{"formula": "Al2SeS", "sg": "P-3m1", "xc": "revPBE+D3(BJ)", "heat of formation [eV atom⁻¹]": -0.8}
{"formula": "Bi3AgNa2S6", "sg": "C2/m", "xc": "GGA-PBE", "heat of formation [eV atom⁻¹]": -0.6}
{"formula": "Ba4PbHf5O15", "sg": "P4/mmm", "xc": "r²SCAN", "heat of formation [eV atom⁻¹]": -3.6}
{"formula": "Nb4HfN5", "sg": "Immm", "xc": "PBE+SOC", "remark": "doubtful: it includes the strain energy of another functional's geometry", "heat of formation [eV atom⁻¹]": -1.3}
{"formula": "Bi4PO4Br", "sg": "C2/m", "xc": "PBE+D3(BJ)", "heat of formation [eV atom⁻¹]": -0.8}
{"formula": "GeSb2Se2Te2", "sg": "R3m", "xc": "LDA", "heat of formation [eV atom⁻¹]": -0.2}
{"formula": "TiZrN2I2", "sg": "Pmm2", "xc": "LDA", "heat of formation [eV atom⁻¹]": -1.7}
{"formula": "CdPbS2", "sg": "R-3m", "xc": "GGA-PBE", "heat of formation [eV atom⁻¹]": -0.5}
{"formula": "PbVCSn", "sg": "Pmm2", "xc": "r2SCAN+rVV10", "remark": "doubtful: it includes the strain energy of another functional's geometry", "heat of formation [eV atom⁻¹]": 0.6}
{"formula": "Ga2SbCl", "sg": "R-3m", "xc": "GGA-PBEsol", "heat of formation [eV atom⁻¹]": -0.2}
{"formula": "AgSn4", "sg": "P-6m2", "xc": "GGA-PBE", "remark": "doubtful: it includes the strain energy of another functional's geometry", "heat of formation [eV atom⁻¹]": 0.1}
{"formula": "Pd4GeSi3", "sg": "R3", "xc": "LAK", "remark": "doubtful: it includes the strain energy of another functional's geometry", "heat of formation [eV atom⁻¹]": -0.1}
{"formula": "RuTaO4", "sg": "P21/c", "xc": "GGA-PBE", "heat of formation [eV atom⁻¹]": -1.8}
{"formula": "Cd3SSe2", "sg": "Cm", "xc": "SevenNet-0 (machine-learned potential)", "heat of formation [eV atom⁻¹]": -0.6}
{"formula": "TaInSr2O6", "sg": "C2/m", "xc": "SCAN", "remark": "doubtful: it includes the strain energy of another functional's geometry", "heat of formation [eV atom⁻¹]": -3.0}
{"formula": "GeBi3SbTe7", "sg": "P3m1", "xc": "LDA", "remark": "doubtful: it includes the strain energy of another functional's geometry", "heat of formation [eV atom⁻¹]": -0.2}
{"formula": "SnGeSiO6", "sg": "P2", "xc": "WC", "remark": "doubtful: it includes the strain energy of another functional's geometry", "heat of formation [eV atom⁻¹]": -1.9}
{"formula": "PbMgCa2Ge2", "sg": "I-4", "xc": "GGA-PBEsol", "heat of formation [eV atom⁻¹]": -0.3}
{"formula": "Hg2Cd2Se3Te", "sg": "Pm", "xc": "GGA-PBEsol", "heat of formation [eV atom⁻¹]": -0.3}
{"formula": "Ca2Rb2AsSb", "sg": "P4mm", "xc": "PBEsol+D3(BJ)", "heat of formation [eV atom⁻¹]": -0.8}
{"formula": "Ti2Zr3HfN6", "sg": "Amm2", "xc": "MACE-MPA-0 (machine-learned potential)", "heat of formation [eV atom⁻¹]": -1.7}
{"formula": "InAgO", "sg": "C2/c", "xc": "r²SCAN", "remark": "doubtful: it includes the strain energy of another functional's geometry", "heat of formation [eV atom⁻¹]": -0.4}
{"formula": "Co4Ge7Si", "sg": "C2", "xc": "PET-OMat-S (machine-learned potential)", "heat of formation [eV atom⁻¹]": -0.2}
{"formula": "SnAu6Sb", "sg": "Pmm2", "xc": "PET-MAD-S 1.6 (machine-learned potential)", "heat of formation [eV atom⁻¹]": 0.1}
{"formula": "BiCsF4", "sg": "R-3m", "xc": "GGA-PBEsol", "heat of formation [eV atom⁻¹]": -2.6}
{"formula": "SnNb3", "sg": "Pm-3m", "measured": "NbSn0.3333 (alloy, Pm-3n): formation enthalpy -21.59 kJ/mol, or -0.1678 eV/atom (298 K, Knudsen effusion mass spectrometry at high temperature)", "xc": "PET-OMAD-S (machine-learned potential)", "heat of formation [eV atom⁻¹]": -0.1}
{"formula": "VTiO4", "sg": "Cmmm", "xc": "GGA-PBE", "remark": "doubtful: it includes the strain energy of another functional's geometry", "heat of formation [eV atom⁻¹]": -2.7}
{"formula": "HfTiGe2Si2", "sg": "C2", "xc": "PET-OMAD-S (machine-learned potential)", "heat of formation [eV atom⁻¹]": -0.5}
{"formula": "GeSiS4", "sg": "P-4m2", "xc": "SevenNet-l3i5+D3(BJ) (machine-learned potential)", "heat of formation [eV atom⁻¹]": -0.5}
{"formula": "Ti4Si3Ge", "sg": "Fmmm", "xc": "LAK", "remark": "doubtful: it includes the strain energy of another functional's geometry", "heat of formation [eV atom⁻¹]": -0.4}
{"formula": "InScN2", "sg": "R-3m", "xc": "PW91", "heat of formation [eV atom⁻¹]": -0.8}
{"formula": "IrNiCu", "sg": "Fmm2", "xc": "r²SCAN", "remark": "doubtful: it includes the strain energy of another functional's geometry", "heat of formation [eV atom⁻¹]": 0.2}